First-principles data

- Sr2NiPtIn4 (Amm2): r2SCAN meta-GGA elastic constant C11 99.6 GPa, elastic constant C12 55.7 GPa, elastic constant C13 31.7 GPa, elastic constant C22 109 GPa, elastic constant C23 39.8 GPa, elastic constant C33 63.5 GPa
- V2CrCo3Ga2 (Pn-3m): r2SCAN meta-GGA highest ν_NQR(Ga) 5.30 MHz
- TaCoNiZn (F-43m): r2SCAN meta-GGA Re ε_r at 633 nm wavelength 4.9, absorptive part ε_2 of the complex permittivity for 633 nm light 35
- Ca8Pd2In (C2/m): r2SCAN meta-GGA (remark: elastically unstable) elastic constant C44 11.8 GPa, elastic constant C55 18.5 GPa, elastic constant C66 -0.9 GPa, elastic constant C15 -1.4 GPa, elastic constant C25 0.7 GPa, elastic constant C35 1.3 GPa
- Zn5Zr4La (#123): r2SCAN meta-GGA number of electrons in occupied 3d states per Zn atom 9.9, centre of gravity of the occupied Zn 3d states with respect to the Fermi energy -7.24 eV
- AuPdTiHf (#99): r2SCAN meta-GGA V_zz at the Hf nucleus 8.27 ×10²¹ V/m², (V_xx − V_yy)/V_zz at the Hf site 0.00, Hf quadrupolar coupling constant C_Q (absolute value) 674 MHz, highest ν_NQR(Hf) 144 MHz, V_zz at the Ti nucleus 1.74 ×10²¹ V/m², (V_xx − V_yy)/V_zz at the Ti site 0.00
- ZnTl2GeCl6 (#148): r2SCAN+rVV10 hull distance 45 meV per atom, cohesion energy 3.02 eV/atom, D_calc 5.02 g cm⁻³, energy of formation including the spin-orbit interaction -1.146 eV/atom
- Ta2Ni9Ag (P4/mmm): r2SCAN meta-GGA worst-axis ρ_0λ 59.0 ×10⁻¹⁶ Ω m²
- Co15Fe2Sc2 (#166): r2SCAN meta-GGA Sc 3d PDOS at E_F (states/eV/Sc atom) 0.43, Fe 3d PDOS at E_F (states/eV/Fe atom) 0.48, Co 3d PDOS at E_F (states/eV/Co atom) 0.62
- Cu10ScY (#47): r2SCAN meta-GGA reflectivity for light of wavelength 450 nm 51 %, reflectivity for light of wavelength 550 nm 58 %, reflectivity for light of wavelength 633 nm 62 %, reflectivity for light of wavelength 650 nm 63 %
- GaPtScSi (#12): r2SCAN meta-GGA electronic DOS at the Fermi energy 0.29 per eV per atom
- AlGaFe (#47): r2SCAN meta-GGA atomic volume 15 A^3/atom
- AlCu5La6 (#65): r2SCAN meta-GGA imaginary part of the dielectric constant due to interband transitions at 0.5 eV 76, imaginary part of the dielectric constant due to interband transitions at 0.75 eV 43, imaginary part of the dielectric constant due to interband transitions at 1 eV 29, imaginary part of the dielectric constant due to interband transitions at 1.25 eV 23, imaginary part of the dielectric constant due to interband transitions at 1.5 eV 22, imaginary part of the dielectric constant due to interband transitions at 2 eV 17
- RhRuHf2 (#225): r2SCAN meta-GGA Hf 5d PDOS at E_F (states/eV/Hf atom) 0.58, Ru 4d PDOS at E_F (states/eV/Ru atom) 0.54, Rh 4d PDOS at E_F (states/eV/Rh atom) 0.91
- TiRhIrCu (Pmmm): r2SCAN meta-GGA enthalpy of formation -0.6 eV/atom
- In13Ir4Ba2 (#36): r2SCAN meta-GGA atomic volume 24 A^3/atom [experiment: volume 23.47 Å³/atom (293 K, diffraction)]